At the B3PW91 level, ordered Si<sub>0.5</sub>Ge<sub>0.5</sub> in Pmna, no. 53 (strained +4.5% in shear between [100] and [010]) shows a computed band gap E<sub>g</sub> of 1.22 eV. Experimentally, Si0.5Ge0.5 (alloy, amorphous) has an optical gap of 1.45 eV (film, hydrogenated a-Si,Ge:H, about 50 at.% Ge, glow discharge, Tauc plot).

According to DFT-PBEsol, ordered ZnTe<sub>0.75</sub>Se<sub>0.25</sub> in P-43m, no. 215 has a lowest zone-center optical phonon frequency (negative if imaginary) of 52.91 cm-1.

According to DFT-PBEsol, macedonite (PbTiO<sub>3</sub>) (under biaxial strain of +1% in the (110) plane) has a length of lattice vector a of 3.884 Å, a unit-cell edge length c of 4.233 Å, a volumetric mass density of 7.881 g/cm^3, a mean nearest-neighbour (NN) spacing of 1.998 Å, a minimum first-shell distance around Pb of 2.503 Å and a largest Pb–ligand distance in the first coordination shell of 2.817 Å. In experiments on unstrained PbTiO3 (P4mm), the density is 7.9 g/cm³ (single crystal). In experiments on unstrained PbTiO3 (P4mm), a = 3.9, c = 4.151 Å (diffraction).

At the PET-MAD-S 1.6 (machine-learned potential) level, Pb<sub>3</sub>Se<sub>2</sub>Te in P-6m2, no. 187 shows an atomic volume of 38.6 Å^3/atom.

At the HSE06@PBE level, Ga<sub>2</sub>AlP<sub>3</sub> in I-4m2, no. 119 (+1.5% (001) biaxial strain, out-of-plane dimension fixed) shows a computed band gap E<sub>g</sub> of 2.22 eV.

According to DFT-PBE, Ti<sub>2</sub>CrS<sub>2</sub>Se<sub>4</sub> in P3m1, no. 156 has an electronic DOS in a window of about ±0.2 eV centered on the Fermi energy of 0.402 states/eV per atom, an electron spin polarization in an energy window around E<sub>F</sub> of 41.31 % and a maximum site-projected spin moment of 2.914 μB.

According to PBE+D3(BJ), Na3As-type Na<sub>3</sub>Sb (pressure: 8 GPa) has a computed smallest direct gap of 1.278 eV. As measured, Na3Sb (α, P63/mmc) at ambient pressure has a band gap of 1.1 eV.

At the DFT-PBEsol level, rutile-type NiF<sub>2</sub> shows a bulk modulus of 126 GPa. In experiments on it, the bulk modulus is 120.7 GPa (adiabatic).

According to CHGNet 0.3.0 (machine-learned potential), Si3Ge5 in P-43m (-0.5% biaxial strain in the (001) plane) has an energy difference ΔE with respect to the unstrained lattice of 0.008 meV atom⁻¹ and an average in-plane stress (tensile positive) of -0.024 GPa.

At the GFN1-xTB (tight binding) level, anatase (TiO<sub>2</sub>) (under biaxial strain of +3% in the (001) plane) shows an energy difference ΔE with respect to the unstrained lattice of 11.53 meV atom⁻¹ and an average in-plane stress (tensile positive) of 5.933 GPa.

According to DFT-PBEsol, Ga<sub>2</sub>Te<sub>5</sub> in I4/m, no. 87 has an atomic volume of 30.2 Å^3/atom.

According to GW (G0W0@PBE), 4H-SiC (under biaxial strain of +4.5% in the (0001) plane) has a computed band gap E<sub>g</sub> of 2.63 eV. Experiment gives unstrained SiC (4H, P63mc) a band gap of 3.26 eV (below 5 K).